Computed values

TaSiTe in P4/nmm was studied in r²SCAN, where its phonon-limited resistivity at 300 K along the most conductive direction (r2SCAN) equals 22.29 micro-ohm cm, its ρ_max/ρ_min over crystal directions in r2SCAN equals 6.73, its phonon-limited resistivity at 77 K from the Ziman formula (r2SCAN) equals 5.18 micro-ohm cm, its r2SCAN relative temperature coefficient of the electron-phonon resistivity, d(ln ρ)/dT, at 300 K equals 0.366 % per K, its Drude relaxation time at 300 K (r2SCAN) equals 13.7 fs and its r2SCAN plasma frequency equals 3.39 eV.

Within r²SCAN, ZnPtRhSc in F-43m, #216 is found to have a phonon-limited resistivity at 300 K along the most conductive direction (r2SCAN) of 14.08 micro-ohm cm, a ρ_max/ρ_min over crystal directions in r2SCAN of 1, a phonon-limited resistivity at 77 K from the Ziman formula (r2SCAN) of 2.38 micro-ohm cm, a r2SCAN relative temperature coefficient of the electron-phonon resistivity, d(ln ρ)/dT, at 300 K of 0.359 % per K, a τ_Drude(300 K) of 21.4 fs and a r2SCAN plasma frequency of 4.03 eV.

PtPdLi₂ in R-3m, #166 was studied in r²SCAN, where its phonon-limited resistivity at 300 K along the most conductive direction (r2SCAN) equals 3.14 micro-ohm cm, its ρ_max/ρ_min over crystal directions in r2SCAN equals 4.11, its phonon-limited electrical resistivity at 77 K from the Ziman formula equals 0.69 micro-ohm cm, its r2SCAN relative temperature coefficient of the electron-phonon resistivity, d(ln ρ)/dT, at 300 K equals 0.36 % per K, its Drude relaxation time at 300 K (r2SCAN) equals 28.1 fs and its r2SCAN plasma frequency equals 6.44 eV.

Within r²SCAN, InAuLi₂ in F-43m, #216 is found to have a phonon-limited resistivity at 300 K along the most conductive direction (r2SCAN) of 9.13 micro-ohm cm, a ρ_max/ρ_min over crystal directions in r2SCAN of 1, a phonon-limited resistivity at 77 K from the Ziman formula (r2SCAN) of 1.71 micro-ohm cm, a r2SCAN relative temperature coefficient of the electron-phonon resistivity, d(ln ρ)/dT, at 300 K of 0.361 % per K, a Drude relaxation time at 300 K (r2SCAN) of 9.3 fs and a r2SCAN plasma frequency of 7.58 eV.

CuGePSe in R3m, #160 was studied in r²SCAN, where its phonon-limited resistivity at 300 K along the most conductive direction (r2SCAN) equals 53.84 micro-ohm cm.

SnPtMgLi in F-43m, #216 was studied in r²SCAN, where its phonon-limited resistivity at 300 K along the most conductive direction (r2SCAN) equals 8.95 micro-ohm cm, its ρ_max/ρ_min over crystal directions in r2SCAN equals 1, its phonon-limited resistivity at 77 K from the Ziman formula (r2SCAN) equals 1.65 micro-ohm cm, its r2SCAN relative temperature coefficient of the electron-phonon resistivity, d(ln ρ)/dT, at 300 K equals 0.36 % per K, its τ_Drude(300 K) equals 12.4 fs and its r2SCAN plasma frequency equals 6.64 eV.

Within r²SCAN, CeMg2Si2-type Pd₂BaAs₂ is found to have a phonon-limited resistivity at 300 K along the most conductive direction (r2SCAN) of 22.57 micro-ohm cm, a ρ_max/ρ_min over crystal directions in r2SCAN of 2.19, a phonon-limited resistivity at 77 K from the Ziman formula (r2SCAN) of 5.60 micro-ohm cm, a r2SCAN relative temperature coefficient of the electron-phonon resistivity, d(ln ρ)/dT, at 300 K of 0.35 % per K, a Drude relaxation time at 300 K (r2SCAN) of 9.9 fs and a r2SCAN plasma frequency of 4.24 eV.

Within r²SCAN, NiLaGe₂Si in I4mm, #107 is found to have a phonon-limited resistivity at 300 K along the most conductive direction (r2SCAN) of 10.31 micro-ohm cm, a ρ_max/ρ_min over crystal directions in r2SCAN of 3.45, a phonon-limited electrical resistivity at 77 K from the Ziman formula of 1.93 micro-ohm cm, a r2SCAN relative temperature coefficient of the electron-phonon resistivity, d(ln ρ)/dT, at 300 K of 0.372 % per K, a Drude relaxation time at 300 K (r2SCAN) of 16.3 fs and a r2SCAN plasma frequency of 4.72 eV.

CdMg₂Y in F-43m, #216 was studied in r²SCAN, where its phonon-limited resistivity at 300 K along the most conductive direction (r2SCAN) equals 13.89 micro-ohm cm, its ρ_max/ρ_min over crystal directions in r2SCAN equals 1, its phonon-limited resistivity at 77 K from the Ziman formula (r2SCAN) equals 2.57 micro-ohm cm, its r2SCAN relative temperature coefficient of the electron-phonon resistivity, d(ln ρ)/dT, at 300 K equals 0.35 % per K, its Drude relaxation time at 300 K (r2SCAN) equals 14.7 fs and its r2SCAN plasma frequency equals 4.89 eV.

BeCuPdLi in P4/nmm, #129 was studied in r²SCAN, where its phonon-limited resistivity at 300 K along the most conductive direction (r2SCAN) equals 6.65 micro-ohm cm, its ρ_max/ρ_min over crystal directions in r2SCAN equals 1.24, its phonon-limited resistivity at 77 K from the Ziman formula (r2SCAN) equals 0.95 micro-ohm cm, its r2SCAN relative temperature coefficient of the electron-phonon resistivity, d(ln ρ)/dT, at 300 K equals 0.399 % per K, its Drude relaxation time at 300 K (r2SCAN) equals 14.8 fs and its r2SCAN plasma frequency equals 6.82 eV.

Within r²SCAN, LaThB4C4 in P4/m is found to have a phonon-limited resistivity at 300 K along the most conductive direction (r2SCAN) of 22.01 micro-ohm cm, a ρ_max/ρ_min over crystal directions in r2SCAN of 1.25, a phonon-limited resistivity at 77 K from the Ziman formula (r2SCAN) of 1.80 micro-ohm cm, a r2SCAN relative temperature coefficient of the electron-phonon resistivity, d(ln ρ)/dT, at 300 K of 0.462 % per K, a Drude relaxation time at 300 K (r2SCAN) of 9.7 fs and a r2SCAN plasma frequency of 4.61 eV.

NbO-type WN was studied in r²SCAN, where its phonon-limited resistivity at 300 K along the most conductive direction (r2SCAN) equals 19.20 micro-ohm cm, its ρ_max/ρ_min over crystal directions in r2SCAN equals 1, its phonon-limited resistivity at 77 K from the Ziman formula (r2SCAN) equals 2.74 micro-ohm cm, its r2SCAN relative temperature coefficient of the electron-phonon resistivity, d(ln ρ)/dT, at 300 K equals 0.39 % per K, its Drude relaxation time at 300 K (r2SCAN) equals 8.4 fs and its r2SCAN plasma frequency equals 5.52 eV.

Co₂LaB₂ in I4/mmm, #139 was studied in r²SCAN, where its phonon-limited resistivity at 300 K along the most conductive direction (r2SCAN) equals 19.00 micro-ohm cm, its ρ_max/ρ_min over crystal directions in r2SCAN equals 1.39, its phonon-limited resistivity at 77 K from the Ziman formula (r2SCAN) equals 2.92 micro-ohm cm, its r2SCAN relative temperature coefficient of the electron-phonon resistivity, d(ln ρ)/dT, at 300 K equals 0.42 % per K, its τ_Drude(300 K) equals 14.4 fs and its r2SCAN plasma frequency equals 3.82 eV.

Within r²SCAN, TaSb in P-6m2, #187 is found to have a phonon-limited resistivity at 300 K along the most conductive direction (r2SCAN) of 17.93 micro-ohm cm, a ρ_max/ρ_min over crystal directions in r2SCAN of 2.46, a phonon-limited resistivity at 77 K from the Ziman formula (r2SCAN) of 5.19 micro-ohm cm, a r2SCAN relative temperature coefficient of the electron-phonon resistivity, d(ln ρ)/dT, at 300 K of 0.36 % per K, a Drude relaxation time at 300 K (r2SCAN) of 64.7 fs and a r2SCAN plasma frequency of 1.60 eV.

Within r²SCAN, NiCaBN in P4/nmm, #129 is found to have a phonon-limited resistivity at 300 K along the most conductive direction (r2SCAN) of 33.10 micro-ohm cm, a ρ_max/ρ_min over crystal directions in r2SCAN of 12.58, a phonon-limited resistivity at 77 K from the Ziman formula (r2SCAN) of 3.44 micro-ohm cm, a phonon-limited temperature coefficient of resistivity α (300 K) of 0.47 % per K, a Drude relaxation time at 300 K (r2SCAN) of 17.6 fs and a r2SCAN plasma frequency of 2.41 eV.

Within r²SCAN, ScNbB4 in P6/mmm is found to have a phonon-limited resistivity at 300 K along the most conductive direction (r2SCAN) of 7.08 micro-ohm cm, a ρ_max/ρ_min over crystal directions in r2SCAN of 1.75, a phonon-limited resistivity at 77 K from the Ziman formula (r2SCAN) of 0.37 micro-ohm cm, a r2SCAN relative temperature coefficient of the electron-phonon resistivity, d(ln ρ)/dT, at 300 K of 0.526 % per K, a Drude relaxation time at 300 K (r2SCAN) of 30.2 fs and a r2SCAN plasma frequency of 4.43 eV.

Within r²SCAN, NiAlSi in F-43m is found to have a phonon-limited resistivity at 300 K along the most conductive direction (r2SCAN) of 6.72 micro-ohm cm, a ρ_max/ρ_min over crystal directions in r2SCAN of 1, a phonon-limited resistivity at 77 K from the Ziman formula (r2SCAN) of 0.57 micro-ohm cm, a r2SCAN relative temperature coefficient of the electron-phonon resistivity, d(ln ρ)/dT, at 300 K of 0.41 % per K, a Drude relaxation time at 300 K (r2SCAN) of 13.4 fs and a r2SCAN plasma frequency of 7.36 eV.

Ga₃Pd₂ in P-3m1, #164 was studied in r²SCAN, where its phonon-limited resistivity at 300 K along the most conductive direction (r2SCAN) equals 15.58 micro-ohm cm, its ρ_max/ρ_min over crystal directions in r2SCAN equals 1.69, its phonon-limited resistivity at 77 K from the Ziman formula (r2SCAN) equals 3.43 micro-ohm cm, its r2SCAN relative temperature coefficient of the electron-phonon resistivity, d(ln ρ)/dT, at 300 K equals 0.35 % per K, its Drude relaxation time at 300 K (r2SCAN) equals 8.9 fs and its r2SCAN plasma frequency equals 5.52 eV.

Within r²SCAN, Ta2TcOs in Fm-3m is found to have a phonon-limited resistivity at 300 K along the most conductive direction (r2SCAN) of 29.48 micro-ohm cm, a ρ_max/ρ_min over crystal directions in r2SCAN of 1, a phonon-limited resistivity at 77 K from the Ziman formula (r2SCAN) of 4.60 micro-ohm cm, a r2SCAN relative temperature coefficient of the electron-phonon resistivity, d(ln ρ)/dT, at 300 K of 0.36 % per K, a τ_Drude(300 K) of 6.0 fs and a r2SCAN plasma frequency of 5.26 eV.

Within r²SCAN, CdAu₃ in Pm-3m, #221 is found to have a phonon-limited resistivity at 300 K along the most conductive direction (r2SCAN) of 6.33 micro-ohm cm, a ρ_max/ρ_min over crystal directions in r2SCAN of 1, a phonon-limited resistivity at 77 K from the Ziman formula (r2SCAN) of 1.46 micro-ohm cm, a r2SCAN relative temperature coefficient of the electron-phonon resistivity, d(ln ρ)/dT, at 300 K of 0.34 % per K, a Drude relaxation time at 300 K (r2SCAN) of 10.1 fs and a r2SCAN plasma frequency of 8.74 eV.

Within r²SCAN, ordered Ta₀.₅Nb₀.₅Tc in Fm-3m, #225 is found to have a phonon-limited resistivity at 300 K along the most conductive direction (r2SCAN) of 4.44 micro-ohm cm, a ρ_max/ρ_min over crystal directions in r2SCAN of 1, a phonon-limited resistivity at 77 K from the Ziman formula (r2SCAN) of 0.50 micro-ohm cm, a r2SCAN relative temperature coefficient of the electron-phonon resistivity, d(ln ρ)/dT, at 300 K of 0.38 % per K, a τ_Drude(300 K) of 34.3 fs and a r2SCAN plasma frequency of 5.67 eV.

Pd₂SrP₂ in I4/mmm, #139 was studied in r²SCAN, where its phonon-limited resistivity at 300 K along the most conductive direction (r2SCAN) equals 13.86 micro-ohm cm, its ρ_max/ρ_min over crystal directions in r2SCAN equals 2.62, its phonon-limited electrical resistivity at 77 K from the Ziman formula equals 4.45 micro-ohm cm, its r2SCAN relative temperature coefficient of the electron-phonon resistivity, d(ln ρ)/dT, at 300 K equals 0.36 % per K, its Drude relaxation time at 300 K (r2SCAN) equals 8.4 fs and its r2SCAN plasma frequency equals 4.96 eV.

Within r²SCAN, SnBa in Cmcm, #63 is found to have a phonon-limited resistivity at 300 K along the most conductive direction (r2SCAN) of 38.81 micro-ohm cm, a ρ_max/ρ_min over crystal directions in r2SCAN of 7.85, a phonon-limited resistivity at 77 K from the Ziman formula (r2SCAN) of 14.46 micro-ohm cm, a r2SCAN relative temperature coefficient of the electron-phonon resistivity, d(ln ρ)/dT, at 300 K of 0.34 % per K, a Drude relaxation time at 300 K (r2SCAN) of 26.8 fs and a r2SCAN plasma frequency of 1.64 eV.

rock-salt ScP was studied in r²SCAN, where its phonon-limited resistivity at 300 K along the most conductive direction (r2SCAN) equals 15.60 micro-ohm cm, its ρ_max/ρ_min over crystal directions in r2SCAN equals 1, its phonon-limited electrical resistivity at 77 K from the Ziman formula equals 0.90 micro-ohm cm, its r2SCAN relative temperature coefficient of the electron-phonon resistivity, d(ln ρ)/dT, at 300 K equals 0.43 % per K, its Drude relaxation time at 300 K (r2SCAN) equals 43.0 fs and its r2SCAN plasma frequency equals 2.70 eV.

C49 HfSi2 in Cmcm was studied in r²SCAN, where its phonon-limited resistivity at 300 K along the most conductive direction (r2SCAN) equals 12.09 micro-ohm cm, its ρ_max/ρ_min over crystal directions in r2SCAN equals 3.06, its phonon-limited electrical resistivity at 77 K from the Ziman formula equals 1.76 micro-ohm cm, its r2SCAN relative temperature coefficient of the electron-phonon resistivity, d(ln ρ)/dT, at 300 K equals 0.402 % per K, its Drude relaxation time at 300 K (r2SCAN) equals 18.5 fs and its r2SCAN plasma frequency equals 3.97 eV. In experiments on HfSi2 (Cmcm), the plasma energy is 1.5 eV (Drude parameters from optical data collated by Nava et al.).

Hf2PTe in P63/mmc was studied in r²SCAN, where its phonon-limited resistivity at 300 K along the most conductive direction (r2SCAN) equals 23.76 micro-ohm cm, its ρ_max/ρ_min over crystal directions in r2SCAN equals 2.2, its phonon-limited resistivity at 77 K from the Ziman formula (r2SCAN) equals 5.64 micro-ohm cm, its r2SCAN relative temperature coefficient of the electron-phonon resistivity, d(ln ρ)/dT, at 300 K equals 0.35 % per K, its Drude relaxation time at 300 K (r2SCAN) equals 9.6 fs and its r2SCAN plasma frequency equals 4.20 eV.

Within r²SCAN, BiPd in P6₃/mmc, #194 is found to have a phonon-limited resistivity at 300 K along the most conductive direction (r2SCAN) of 10.39 micro-ohm cm, a ρ_max/ρ_min over crystal directions in r2SCAN of 1.29, a phonon-limited resistivity at 77 K from the Ziman formula (r2SCAN) of 2.48 micro-ohm cm, a r2SCAN relative temperature coefficient of the electron-phonon resistivity, d(ln ρ)/dT, at 300 K of 0.34 % per K, a τ_Drude(300 K) of 8.8 fs and a r2SCAN plasma frequency of 7.05 eV.

HgPd₂ in Cmmm, #65 was studied in r²SCAN, where its phonon-limited resistivity at 300 K along the most conductive direction (r2SCAN) equals 6.01 micro-ohm cm.

ReZrSi in P-62m, #189 was studied in r²SCAN, where its phonon-limited resistivity at 300 K along the most conductive direction (r2SCAN) equals 26.62 micro-ohm cm, its ρ_max/ρ_min over crystal directions in r2SCAN equals 2.75, its phonon-limited resistivity at 77 K from the Ziman formula (r2SCAN) equals 4.96 micro-ohm cm, its r2SCAN relative temperature coefficient of the electron-phonon resistivity, d(ln ρ)/dT, at 300 K equals 0.394 % per K, its τ_Drude(300 K) equals 20.5 fs and its r2SCAN plasma frequency equals 2.27 eV.

Ba₃Ge₂C₆H₃ in P3m1, #156 was studied in r²SCAN, where its phonon-limited resistivity at 300 K along the most conductive direction (r2SCAN) equals 11.61 micro-ohm cm, its ρ_max/ρ_min over crystal directions in r2SCAN equals 196.06, its phonon-limited resistivity at 77 K from the Ziman formula (r2SCAN) equals 2.26 micro-ohm cm, its phonon-limited temperature coefficient of resistivity α (300 K) equals 0.639 % per K, its Drude relaxation time at 300 K (r2SCAN) equals 38.0 fs and its r2SCAN plasma frequency equals 2.72 eV.

RbIr4Si3 in P4/mmm was studied in r²SCAN, where its phonon-limited resistivity at 300 K along the most conductive direction (r2SCAN) equals 8.45 micro-ohm cm, its ρ_max/ρ_min over crystal directions in r2SCAN equals 7.57, its phonon-limited resistivity at 77 K from the Ziman formula (r2SCAN) equals 1.92 micro-ohm cm, its r2SCAN relative temperature coefficient of the electron-phonon resistivity, d(ln ρ)/dT, at 300 K equals 0.37 % per K, its τ_Drude(300 K) equals 25.2 fs and its r2SCAN plasma frequency equals 4.04 eV.

Pd₂YB₂C in I4/mmm, #139 was studied in r²SCAN, where its phonon-limited resistivity at 300 K along the most conductive direction (r2SCAN) equals 57.25 micro-ohm cm.